Computed values

Crystal	Space group	System	Functional	Remark	Result	experimental value
ScCoTeSe	P3m1, #156	-	PET-OMat-S (machine-learned potential)	without LO-TO splitting	highest optical phonon frequency at Γ 241 1/cm	-
Mo2WO9	P-3m1, #164	-	PET-OMAD-S (machine-learned potential)	doubtful: the cell and its end members may not have kept one structure	ΔE_mix vs. Pm-3m WO3 and Pm-3m MoO3 1.155 meV/atom	-
ordered Ba0.5Ca0.5Ga2P2	P-3m1, #164	(11-20) facet, slab thickness = 7.9 Å	r2SCAN meta-GGA	-	E_vac − E_VBM 3.38 eV	-
ordered Sb2S1.5Se0.5Te	-	neutral Te(Sb) (site 1 of 4) in a sheet, 20-atom cell, μi = μi(pure element)	PBEsol+D3	doubtful: it includes the strain energy of another functional's geometry	formation energy 1.23 eV	-
Sn2GeSeTe2	P3m1, #156	(11-20) facet, slab thickness = 4.3 Å	HSE06@PBE	-	calculated VBM–CBM gap 1.18 eV	-
ZnPS3	C2/m, #12	-	HSE06@PBE	-	calculated minimum direct band gap 3.515 eV	-
Al5InP3As3	Pm, #6	-	GGA-PBEsol	-	density 3.507 g cm⁻³; average nearest-neighbor distance 2.409 Å; lattice constant a 6.896 Å; lattice constant b 3.990 Å; c-axis lattice parameter 9.765 Å; β (conventional cell) 90.03 °	-
ScNbC2	R-3m, #166	(11-20) facet, slab thickness = 4.8 Å	GGA-PBEsol	-	density of electronic states g(E) within roughly 0.2 eV on either side of the Fermi level 0.491 states/eV per atom	-
ordered W0.5Mo0.5Ge0.5Si1.5	Amm2, #38	-	SevenNet-0 (machine-learned potential)	-	Hill shear modulus 54.94 GPa; E_VRH 150.8 GPa	-
orthorhombic PbF2	-	(001) facet, slab thickness = 11.5 Å	CHGNet 0.3.0 (machine-learned potential)	-	surface formation energy 0.16 J/m^2	-
orthorhombic PtSi	Pnma, #62	(001) facet, slab thickness = 6.0 Å	GGA-PBEsol	-	density of electronic states g(E) within roughly 0.2 eV on either side of the Fermi level 0.534 states/eV per atom	-
Co2NiSi6	I4/mmm, #139	(100) facet, slab thickness = 7.6 Å	GGA-PBE	-	density of electronic states g(E) within roughly 0.2 eV on either side of the Fermi level 0.536 states/eV per atom	-
L12 VPt3	-	-	GGA-PBEsol	-	density of electronic states g(E) within roughly 0.2 eV on either side of the Fermi level 1.070 states/eV per atom; DOS spin polarization near EF 73.11 %; maximum local spin moment 1.377 μB	VPt3 (phase not stated): ordered moment 1 μB (for V, 1.7 K, atomically ordered)
In6P4SbAs	C222	-	r2SCAN meta-GGA	-	density 5.055 g cm⁻³; average nearest-neighbor distance 2.597 Å; lattice constant a 6.049 Å; lattice constant b 18.13 Å; c-axis lattice parameter 6.048 Å; average distance from As to its 4 nearest neighbors 2.635 Å	-
Cu4Al3	C2/m, #12	(100) facet, slab thickness = 8.4 Å	GGA-PBEsol	-	average nearest-neighbor distance 2.495 Å; film thickness (nucleus to nucleus) 7.318 Å; minimum nearest-neighbour distance 2.475 Å	-
Ti5Te2Se2	C2/m, #12	(110) facet, slab thickness = 10.0 Å	GGA-PBEsol	-	density of electronic states g(E) within roughly 0.2 eV on either side of the Fermi level 0.983 states/eV per atom	-
WC-type WN	-	(11-20) facet, slab thickness = 5.7 Å	DFT-LDA	-	density of electronic states g(E) within roughly 0.2 eV on either side of the Fermi level 0.356 states/eV per atom	-
YPtSn	F-43m	-	MACE-MPA-0 (machine-learned potential)	-	V/N 25.1 A^3/atom	-
ordered SnS1.75Se0.25	Pm, #6	P(S) (site 5 of 5), doped with 7.14% phosphorus	PBE+D3(BJ)	-	lattice constant a 5.581 Å; lattice constant b 7.443 Å; c-axis lattice parameter 6.447 Å; mean distance between the dopant and its 3 nearest neighbours 2.602 Å; volume change per atom -2.658 %	-
Cs2NaBr3	P-3m1, #164	(11-20) facet, slab thickness = 7.1 Å	HSE06@PBE	-	calculated VBM–CBM gap 4.74 eV	-
NbMoS4	Cm, #8	two-dimensional crystal, number of layers: 1	PBE+D3(BJ)	-	E_vac − E_VBM 5.94 eV	-
CoPtCu	P3m1, #156	(11-20) facet, slab thickness = 5.3 Å	GGA-PBEsol	-	surface formation energy 2.18 J/m^2	-
ordered In0.5Ga0.5Se	P3m1, #156	two-dimensional crystal, number of layers: 1	PBE0@PBE	-	calculated minimum direct band gap 3.123 eV	-
Hf2ZrN2	R-3m, #166	-	GGA-PBE	-	lattice constant a 3.240 Å; c-axis lattice parameter 23.40 Å	-
Mg2TiSnO6	R3	-	GGA-PBEsol	-	lattice constant a 5.171 Å; c-axis lattice parameter 13.96 Å	-
half-Heusler TiPtGe	F-43m, #216	neutral V(Pt), 24-atom cell, μi = μi(pure element)	LAK	doubtful: it includes the strain energy of another functional's geometry	formation energy 3.71 eV	-
pyrite-type GeO2	-	(001) facet, slab thickness = 9.5 Å	DFT-LDA	-	calculated minimum direct band gap 1.822 eV	bulk GeO2 (rutile, P42/mnm): band gap 4.6 eV (single crystal, spectroscopic ellipsometry)
Bi3SbSeTe5	P1, #1	Pb(Sb), 1/4 substitution	PET-OMAD-S (machine-learned potential)	doubtful: it includes the strain energy of another functional's geometry	substitution energy -0.40 eV	-
TiS	P-6m2, #187	(11-20) facet, slab thickness = 4.9 Å	r2SCAN+rVV10	-	E_vac − EF 3.89 eV	-
trigonal Te	P3121, #152	(0001) facet, slab thickness = 7.9 Å	WC	doubtful: it includes the strain energy of another functional's geometry	surface formation energy 0.74 J/m^2	-
ordered In0.5GaAl0.5O3	R3, #146	Pb(In), 1/4 substitution	r2SCAN meta-GGA	-	total spin moment per cell 1 μB; maximum local spin moment 0.252 μB	-
ScAl2GaO6	Cm	-	GGA-PBEsol	-	V/N 9.9 A^3/atom	-